Simulation summary

According to r2SCAN meta-GGA, Ni$_{3}$Zr$_{2}$ (Fdd2) has a mean atomic volume of 15 Å^3/atom. According to r2SCAN+U+rVV10, CuGeO$_{3}$ (P$\bar{1}$) has a theoretical bandgap energy of 2.2 eV. Measurements on CuGeO3 (orthorhombic chain germanate, Pmma) find a band gap of 3.5 eV (optical absorption). At the r2SCAN meta-GGA level, In3SeS3 (I-43m) shows a bulk elastic modulus of 54 GPa. At the r2SCAN meta-GGA level, orthorhombic Bi$_{2}$SiO$_{5}$ (Cmc2$_{1}$) shows a separation between the STH level and the top of the valence band of 1.16 eV and an E$_{ST}$ (hole) of 0.321 eV. According to a fit to the RPA's screening (on r2SCAN's bands), Sn$_{2}$Zn$_{2}$SbP$_{3}$ (C2) has a range-separation parameter of the model dielectric function of 1.19 Å⁻¹. At the r2SCAN+rVV10 level, the (100) surface of K2AgBiCl6 (Fm-3m) (remark: perhaps lowered by a distortion) shows a γ$_{surf}$ of 0.2 J m⁻². At the r2SCAN+rVV10 level, a neutral gallium-site vacancy (V$_{\mathrm{Ga}}$) in AlGaCu$_{2}$Se$_{2}$S$_{2}$ (C2) shows a change in net magnetic moment per vacancy of 1.84 μB. At the r2SCAN meta-GGA level, an Al$_{2}$HfGe(101) slab (I4/mmm) shows a WF of 4.3 eV. At the r2SCAN meta-GGA level, BaHf4Se8 (R-3m) shows a crystal density of 6.37 g/cm³, an energy above the convex hull of competing phases of -9 meV atom⁻¹, a cohesive energy E$_{c}$ of 5.34 eV per atom and a total DOS at the Fermi energy of 0.33 per eV per atom. According to r2SCAN meta-GGA, Be$_{32}$Se$_{31}$Cl (P$\bar{4}$3m) has a mean atomic volume of 17 Å^3/atom. According to RPBE, a Sc$_{4}$P$_{3}$Se(010) slab (Cmmm) (remark: on the Sc2PSe side of (010), next to P and Sc) has an E$_{ads}$(dissociated N$_{2}$, adjacent fragments, RPBE) of 1.31 eV. According to r2SCAN meta-GGA, SrLaNi8B2 (P6/mmm) has a formation energy from the elements of -0.3 eV per atom. At the r2SCAN meta-GGA level, Nb$_{4}$Ti$_{3}$Ra$_{2}$O$_{18}$ (P2$_{1}$/c) shows a formation energy from the elements of -3.2 eV per atom. At the r2SCAN+rVV10 level, the (001) surface of MgHgZn2Se4 (I-42m) shows a γ$_{surf}$ of 0.6 J m⁻². At the r2SCAN+rVV10 level, PbTl$_{2}$Sb (Pbcm) shows a magnetization M of 0.0 Bohr magnetons per atom. According to RPBE, an IrCa$_{2}$Si(001) slab (Amm2) (slab: large) has an E$_{ads}$ of CO (RPBE) of -1.723 eV.